Simulation summary

| formula | symmetry | system | theory | remark | result | experiment |
|---|---|---|---|---|---|---|
| Ti5Al | Cmmm | ε_biax = +0.8% in the (001) plane | EAM (force field) | - | mean atomic volume 17 Å3/atom | - |
| NpBr3 | P63/m | - | GGA-PBEsol | - | highest spin moment of any atom 3.779 μB | - |
| MnZn2 | Pmn21 | - | SevenNet-l3i5 (machine-learned potential) | - | lowest zone-center optical phonon frequency (negative if imaginary) 47.26 cm^-1 | - |
| Ga6Al2Se5S3 | P3m1 | ε_biax = +1.5% in the (0001) plane | HSE06+D3 | - | calculated electronic band gap 1.8 eV | - |
| In3Te4 | R-3m | +6.75% shear, axes [11-20] and [0001] | r²SCAN | - | electronic density of states near the Fermi level (within about 0.2 eV) 0.194 states/eV per atom | - |
| Si3C2Sn | P3m1 | pressurized to 8 GPa | r²SCAN | - | mean atomic volume 14 Å3/atom | - |
| FeCoSi | Pnma | +2.4% biaxial strain in the (010) plane | HISS | - | electronic density of states near the Fermi level (within about 0.4 eV) 0.296 states/eV per atom; DOS spin polarization near E_F -30.85 %; highest spin moment of any atom 2.765 μB | - |
| Fe3Sn | P63/mmc | +0.5% strain applied along the [1-100] axis | PET-OMat-S (machine-learned potential) | - | strain energy 0.161 meV/atom; uniaxial normal stress (compression negative) 0.774 GPa | - |
| TlInCl6 | C2 | ε_biax = -2.4% in the (001) plane | r²SCAN+D3(BJ) | - | electron effective mass m* 0.84 m_0 | - |
| B19 TiAu | Pmma | - | LDA (VWN) | doubtful: the smearing may have much effect on the result | net magnetic moment μ 0.1 Bohr magnetons per atom | - |
| Sr2MgNbO6 | C2/m | +1.5% biaxial strain in the (001) plane | PET-OMat-S (machine-learned potential) | - | strain energy 3.710 meV/atom; mean in-plane normal stress in the tension-positive convention 2.952 GPa | - |
| Li2MgSnS4 | I-4 | - | DD-RSH-CAM | - | calculated E_g (direct) 4.429 eV | - |
| AgZnAlSe3 | Cc | - | PET-OMAD-S (machine-learned potential) | - | transverse elastic wave velocity in the polycrystal 2.018 km s⁻¹; θ_D from the mean sound velocity 235.4 K | - |
| pseudocubic Si3P4 | P-43m | - | r²SCAN | - | bulk modulus K 79 GPa | - |
| titanite-type CaGe2O5 | C2/c | - | HSE | - | a 6.585 Å; b-axis lattice constant 8.786 Å; lattice constant c 6.905 Å; crystallographic density D_x 4.811 g/cm3; mean nearest-neighbor separation 1.835 Å; β angle of the conventional unit cell 113.5 degrees | CaGe2O5 (phase not stated): density = 4.86 g/cm³ |
| NiPtSi4 | P21212 | constrained to the NiPtGe4 lattice | GGA-PBEsol | - | θ_D from the mean sound velocity 383.1 K | - |
| In2Ga5P6Sb | R3m | ε_biax = +1.5% in the (0001) plane | GW (G₀W₀@r²SCAN) | - | calculated electronic band gap 0.9 eV | - |
| Ta2Pd2GeSi | Pmc21 | - | PBEsol+DMFT | - | largest paramagnetic-state d-shell local moment at long times 0.019 μB; max. d-shell μ_inst 0.793 μB; quasiparticle mass enhancement factor m*/m_b 1.010 | - |
| Co4Al3Si | R3 | - | GGA-PBEsol | - | C33 339.0 GPa; C44 96.63 GPa; Voigt-Reuss-Hill Poisson ratio ν_VRH 0.287; v_L (polycrystal) 7.136 km s⁻¹; transverse elastic wave velocity in the polycrystal 3.899 km s⁻¹; θ_D from the mean sound velocity 575.1 K | - |
| AgBC4N4 | P-43m | - | BLYP | - | bulk modulus K 34 GPa | - |
| LaBr3 | R-3 | constrained to the YBr3 lattice | HSE12 | - | calculated electronic band gap 5.3 eV | unstrained LaBr3 (P63/m): band gap = 5.9 eV |
| Sr2CdBi2 | Cmc21 | - | HSE | doubtful: it includes the strain energy of another functional's geometry | ΔH_f -0.8 eV per atom | - |
| Sn2SSe | P-4m2 | - | r²SCAN | - | crystallographic density D_x 5.126 g/cm3; mean nearest-neighbor separation 2.721 Å; a 3.751 Å; lattice constant c 8.021 Å; mean bond length between the Sn site and its 4 nearest neighbours 2.746 Å | - |
| C3H6N8 | P-1 | +2% biaxial strain in the (001) plane, other dimensions held | r²SCAN+D3(BJ) | - | calculated E_g (direct) 4.454 eV | - |